orthorhombic LaMnInSe3 (Cmcm)
functional: HSE06
calculated lowest direct bandgap: 2.05 eV

monoclinic Cs2LuP2S7 (C2)
functional: r2SCAN+rVV10
calculated lowest direct bandgap: 2.62 eV

trigonal RbPtTeO6 (P312)
functional: HSE06
calculated lowest direct bandgap: 1.17 eV

monoclinic Ba2PaScAs4 (P2/m)
functional: HSE06
calculated lowest direct bandgap: 0.53 eV
calculated SOC-corrected band gap: 0.39 eV
calculated lowest direct bandgap including spin-orbit interaction: 0.45 eV

NaPu2Cl8 (C2/m)
functional: HSE06
calculated lowest direct bandgap: 0.35 eV

monoclinic Ac2ZnMnO6 (C2/m)
functional: HSE06
calculated lowest direct bandgap: 3.57 eV
calculated SOC-corrected band gap: 3.14 eV

C10H12CoNO7P (P-1)
functional: HSE06
calculated lowest direct bandgap: 2.83 eV

CuUO4 (P21/c)
functional: HSE06
calculated lowest direct bandgap: 3.24 eV
calculated SOC-corrected band gap: 3.11 eV

cubic Co2MnSe4 (Fd-3m)
functional: r²SCAN
calculated lowest direct bandgap: 0.85 eV

alpha-vanadium(V) oxide (Pmmn)
functional: r2SCAN+rVV10
calculated lowest direct bandgap: 2.37 eV
expt.: smallest direct gap 2.3 eV (powder, diffuse reflectance)

Rb2PBr5 (I4mm)
functional: HSE06
calculated lowest direct bandgap: 3.36 eV
calculated SOC-corrected band gap: 3.03 eV

LaBi3Se6 (P21/m)
functional: HSE06
calculated lowest direct bandgap: 1.62 eV
calculated SOC-corrected band gap: 0.80 eV
calculated lowest direct bandgap including spin-orbit interaction: 1.01 eV